Computed values

Within r²SCAN+rVV10, Li2TlCa4InO8 (Cmmm) is found to have a V/N of 12.6 Å^3/atom.
Within r²SCAN+rVV10, Na18LiMg17RhBi17 (Pm) is found to have a G-modulus of 14 GPa and a modulus of elasticity of 36 GPa.
Within a learned potential, on a structure that the potential relaxed and DFT didn't, In5AgRh4 (P4/m, #83) is found to have a mean atomic volume of the structure optimised with a machine-learned potential and not with DFT of 16.72 Å^3/atom, a formation energy from a machine-learning potential on its own relaxed structure without DFT relaxation of -0.422 eV/atom and a MLIP energy above competing phases (MLIP-relaxed structure, no DFT relaxation) of 35 meV atom⁻¹.
SnRh3Ni9Sb8Te7 (P3m1, #156) was studied in r²SCAN, where its density equals 7.99 g/cm^3, its E_hull (compound itself excluded from the hull) equals 51 meV atom⁻¹, its cohesive energy equals 3.77 eV/atom and its density of states at the Fermi level equals 0.38 per eV per atom.
Ag2TeF6 (P42/mnm) was studied in r²SCAN+rVV10, where its density equals 5.03 g/cm^3, its E_hull (compound itself excluded from the hull) equals 114 meV atom⁻¹ and its cohesive energy equals 3.27 eV/atom.
Mo8Pb7KO32 (P-4, #81) was studied in r²SCAN, where its formation energy from the elements equals -1.97 eV/atom.
As measured, CuFeO2 (R-3m) has a saturation moment per atom of 1.25 μB (delafossite, rhombohedral, powder, in a saturating field, 8 K, pulsed-field magnetization). 3R-cuprous ferrite was studied in r²SCAN+U, where its magnetic moment per atom equals 0.00 μB per atom.
Within r²SCAN, a (10-11) slab of CuNiSb2 (P-3m1, #164) (NM calculation) is found to have a vacuum work function of 4.55 eV.
Within r²SCANh, RhAgO3 (P-1, #2) is found to have a formation energy from the elements of -0.50 eV/atom.
Experiment gives IrO2 (P42/mnm) a density of 11.66 g/cm³ (tetragonal) and a cohesive energy of 4.6736 eV per atom (tetragonal, 0 K). rutile-type iridium oxide was studied in r²SCAN, where its density equals 11.70 g/cm^3, its E_hull (compound itself excluded from the hull) equals -246 meV atom⁻¹, its cohesive energy equals 5.22 eV/atom and its density of states at the Fermi level equals 0.47 per eV per atom.
InMn2N (P4/nmm, #129) was studied in r²SCAN, where its V/N equals 14.3 Å^3/atom.
Within r²SCAN, Al2CuPd (Fm-3m, #225) is found to have a calculated bandgap of 0.00 eV.
The (110) surface of chalcopyrite AgInS2 (I-42d) was studied in r²SCAN+rVV10, where its IP equals 6.10 eV.
Within r²SCAN, Li2Pd3Be2 (I4/mmm) is found to have a magnetic moment per atom of 0.00 μB per atom.
Within r²SCAN, a (101) slab of AlCu3Ho3Si2 (Pnma, #62) is found to have a vacuum work function of 3.17 eV.
Within r²SCAN, KFe12Sn3Sb3 (P-62m) is found to have a V/N of 18.1 Å^3/atom.
Within r²SCAN+rVV10, InLaSrS4 (P21, #4) is found to have a bulk modulus B0 of 43 GPa.
ZnNiO2 (R-3m) was studied in r²SCAN+U, where its formation energy from the elements equals -1.41 eV/atom.
Within r²SCAN, HfCo2Ge (Cmcm, #63) is found to have a V/N of 14.2 Å^3/atom.
Within r²SCANh, ZnCu2SiTe2S2 (C2, #5) is found to have a calculated minimum direct band gap of 1.77 eV, a calculated E_gap with SO coupling of 1.68 eV, a density of 5.12 g/cm^3 and an E_hull (compound itself excluded from the hull) of 45 meV atom⁻¹.
Experiment gives FeCr2S4 (Fd-3m) a volume of 17.83 Å³/atom (diffraction). iron chromium sulfide (C2/m, #12) was studied in r²SCAN, where its V/N equals 16.9 Å^3/atom.
Chevrel-phase Mo3MgSe4 (P-1, #2) was studied in r²SCAN, where its bulk modulus B0 equals 53 GPa.
V5CuBiAg5Cs12Te24 (P1, #1) was studied in r²SCAN+rVV10, where its magnetic moment per atom equals 0.00 μB per atom.
Within r²SCAN, W2Mn4Fe8Si4Bi5 (Cmmm) is found to have a formation energy from the elements of 0.12 eV/atom.